Formula & Symmetry & Case & Method & Remark & Result & experimental value \\
\hline
InGa$_3$NP$_2$As & Pmm2 & under biaxial strain of -1.5% in the (001) plane & DFT-LDA & - & volume 19 Å³/atom & - \\
o-MAX TiMo$_2$AlC$_2$ & - & - & HSE06 hybrid DFT & - & density of states within about 0.4 eV of the Fermi level 0.347 states/eV per atom & - \\
ZrSn$_2$S$_3$Se$_3$ & P3m1 & under biaxial strain of -0.5% in the (0001) plane & rVV10 & - & lowest optical phonon at the zone centre (negative if imaginary) 19.92 cm⁻¹ & - \\
MgSiPSb & I212121 & on the lattice of MgSiPAs & evGW@r2SCAN & - & calculated band gap 1.2 eV & - \\
Mg$_3$Y$_4$Al & P4/mmm & - & DFT-LDA & - & density of states within about 0.2 eV of the Fermi level 0.920 states/eV per atom & - \\
InAlPAs & P3m1 & -1.5% uniaxial strain along [1-100] & r2SCAN meta-GGA & - & mean transverse strain 0.386 % & - \\
V$_3$CrRu$_4$ & Im$\bar{3}$m & - & r2SCAN meta-GGA & doubtful & formation energy -0.2 eV/atom & - \\
D019 Fe$_3$Sn & P6$_3$/mmc & - & SCAN & - & density of states within about 0.2 eV of the Fermi level 0.576 states/eV per atom; spin polarisation near the Fermi level -30.27 %; largest spin moment on one atom 2.684 μB & ordered moment 2.2 μB (for Fe, saturation magnetisation) \\
BTaO$_4$ & F$\bar{4}$3m & - & HSE06 hybrid DFT & - & formation energy -2.7 eV/atom & - \\
Pd$_4$Al$_3$ & Immm & - & r2SCAN meta-GGA & - & volume 15 Å³/atom & - \\
Ta$_3$Ga$_4$ & Immm & - & PET-OMAD-S (machine-learned potential) & - & formation energy -0.1 eV/atom & - \\
FeGa$_2$Se$_4$ & P$\bar{4}$2m & - & DFT-LDA & not the ground state & volume 23 Å³/atom & - \\
Mo3WO12 & P1 & +3% biaxial strain in the (001) plane, other dimensions held & HISS+SOC & - & calculated band gap 3.5 eV & - \\
TiTa$_2$SiC$_4$ & P3m1 & - & r2SCAN meta-GGA & doubtful; without LO-TO splitting & highest zone-center phonon 721 cm-1 & - \\
Zr$_8$AsP$_3$ & I4mm & - & r2SCAN meta-GGA & - & density 6.570 g/cm³; mean distance to the nearest neighbour 2.744 Å; lattice constant a 5.467 Å; lattice constant c 15.18 Å; mean distance from As to its 9 nearest neighbours 2.834 Å; mean distance from P to its 9 nearest neighbours 2.811 Å & - \\
YCu2Ag2Zn2 & Imm2 & - & DFT (PBEsol) & - & formation energy -0.2 eV/atom & - \\
CaRu$_2$Al$_3$ & P4/mmm & - & r2SCAN+SOC & - & density of states within about 0.2 eV of the Fermi level 0.489 states/eV per atom & - \\
LaBiAl$_2$O$_6$ & Imm2 & under uniaxial strain of +1.5% in the [100] direction & r2SCAN meta-GGA & - & volume 11 Å³/atom & - \\
Fe2Al3Ga & C2 & -0.5% biaxial strain in the (001) plane & DFT-LDA & doubtful: the gap is so narrow that the bands may be crossed or inverted & calculated band gap 0.1 eV & - \\
CaYCuAl & F$\bar{4}$3m & - & r2SCAN meta-GGA & - & formation energy -0.2 eV/atom & - \\
KNaAg$_2$C$_4$N$_4$ & P2/m & under 8 GPa pressure & PBE0 & - & volume 15 Å³/atom & - \\
Hg$_4$STe$_3$ & R3m & - & DFT-LDA & doubtful: it includes the strain energy of another functional's geometry & formation energy -0.1 eV/atom & - \\
BiSbSTe$_2$ & Cm & under uniaxial strain of -1% in the [010] direction & r2SCAN+D3(BJ) & - & lattice constant a 20.36 Å; lattice constant b 4.158 Å; lattice constant c 7.318 Å; density 6.672 g/cm³; mean distance to the nearest neighbour 2.889 Å; shortest distance from Te to its first shell of neighbours 2.919 Å & - \\
Cd2STe & I-42d & - & PET-OMAD-S (machine-learned potential) & without LO-TO splitting & highest zone-center phonon 267 cm-1 & - \\